DFT results

crystal; symmetry; system; theory; remark; result; measured
SrBaRu2O6; P4/mmm; -; LDA; doubtful; "DOS within ~0.2 eV of E_F 0.787 states/eV per atom; maximum spin magnetic moment on a single atom 0.674 μ_B"; -
Ga2AlPAs2; I-4m2; +3% biaxial strain in the (001) plane; PBE; -; calculated minimum direct band gap 0.664 eV; -
tetragonal BaNi2As2; I4/mmm; -; PBEsol; -; atomic volume 19.4 Å³/atom; -
Cs2HgF4; I4/mmm; -1.5% biaxial strain in the (001) plane; LDA; -; static k value 11.4; -
Cs2BiPO4; C2; -; PBE; doubtful; hole effective mass m_h* harmonically averaged over directions 3.522 m_0; -
Al4As3Sb; Amm2; -; PBEsol; -; "theoretical density 3.857 g/cc; a 4.106 Å; mean distance d_avg of the 4 nearest atoms from the Al site 2.515 Å"; -
Ti7NbN8; C2/m; -1% uniaxial strain along [100]; PBEsol; -; "longest center-to-vertex distance in the N coordination polyhedron 2.162 Å; average transverse strain 0.283 %"; -
alpha-lithium aluminate; R-3m; +1% biaxial strain in the (0001) plane, other dimensions held; HSE06@PBE; -; calculated minimum direct band gap 8.156 eV; -
L12 Ni3Ge; -; -; LDA; -; Fermi-surface average of v_F 1.681 10⁵ m/s; -
Ga4Al3SbAs6; R3m; at 1.5 GPa; PBEsol; -; atomic volume 23.1 Å³/atom; -
Co2PtNiGe8; C2/m; -; r²SCAN; -; DOS within ~0.4 eV of E_F 0.286 states/eV per atom; -
iron phosphate (FePO4); Cmcm; no spin; PBEsol; -; atomic volume 9.5 Å³/atom; FePO4 (P3121): volume 13.62 Å³/atom (173 K, diffraction)